Simulation summary

Compound & Symmetry & System & experiment & Theory & Remark & Result \\
\hline
Na$_3$VO$_4$·3H$_2$O & R3 & - & - & r2SCAN & - & total magnetic moment per atom 0.00 μB per atom \\
strontium calcium antimonide (SrCaSb) & I4/mmm & spin polarisation off & - & r2SCAN & - & shear modulus 27 GPa; Young's modulus E 65 GPa \\
SrSiAs$_2$ & I$\bar{4}$2d & - & - & r2SCAN+rVV10 & - & shear modulus 23.1 GPa; Young's modulus E 60.4 GPa \\
BeIn2At4 & P21 & - & - & r2SCAN+rVV10 & - & D$_{calc}$ 6.60 g/cm³; energy above the convex hull of competing phases 18 meV per atom \\
vanadium tungsten carbide (VW$_4$C$_5$) & R$\bar{3}$m & - & - & r2SCAN & - & shear modulus 243.6 GPa; Young's modulus E 601 GPa \\
potassium chromium vanadium oxide (KCrV$_2$O$_7$) & P2/c & - & - & r2SCAN+U & the magnetic order is undecided & maximum local magnetic moment 2.38 μB; saturation magnetization 0.26 T; ferromagnetic stabilization energy relative to the lowest competing magnetic order 0.0 meV per magnetic atom \\
RbCuC2 & P42/mmc & - & - & DD-r2SCANH with spin-orbit coupling & - & calculated E$_g$ 4.06 eV \\
ilmenite-type TiNiO$_3$ & - & - & saturation moment per atom 0.446 μB (in a saturating field, 1.5 K, pulsed-field magnetisation) & r2SCAN & - & total magnetic moment per atom 0.00 μB per atom \\
rubidium sodium molybdenum fluoride (Rb$_2$NaMoF$_6$) & Fm$\bar{3}$m & - & - & r2SCAN+U & the magnetic order is undecided & maximum local magnetic moment 1.74 μB; saturation magnetization 0.22 T; ferromagnetic stabilization energy relative to the lowest competing magnetic order 0.0 meV per magnetic atom \\
BiSiSe3 & R-3 & - & - & r2SCAN & - & clamped-ion permittivity ε$_∞$ computed with the r2SCAN functional 9.64 \\
LiCoBeH6 & F-43m & - & - & r2SCAN & - & total magnetic moment per atom 0.00 μB per atom \\
iron aluminum oxide (Fe$_{11}$Al$_5$O$_{24}$) & P1 & - & - & r2SCAN & - & maximum local magnetic moment 3.81 μB; saturation magnetization 0.00 T; ferromagnetic stabilization energy relative to the lowest competing magnetic order -221 meV per magnetic atom \\
Gd-Ag-Tl compound GdAgTl & P6$_3$/mmc & - & - & PBE & - & mean atomic volume 24.8 Å³/atom \\
MgK$_2$GeS$_4$ & I$\bar{4}$ & - & - & HSE06 & - & calculated E$_g$ 4.15 eV \\
SrRhPdHg & R3m & - & - & r2SCAN & - & mean atomic volume 20.7 Å³/atom \\
gadolinium thallium boride (Gd$_3$TlB$_4$) & P$\bar{6}$m2 & - & - & r2SCAN & - & maximum local magnetic moment 7.14 μB; saturation magnetization 2.05 T; magnitude of the spin polarisation of the Fermi-level density of states 2 %; ferromagnetic stabilization energy relative to the lowest competing magnetic order 8 meV per magnetic atom \\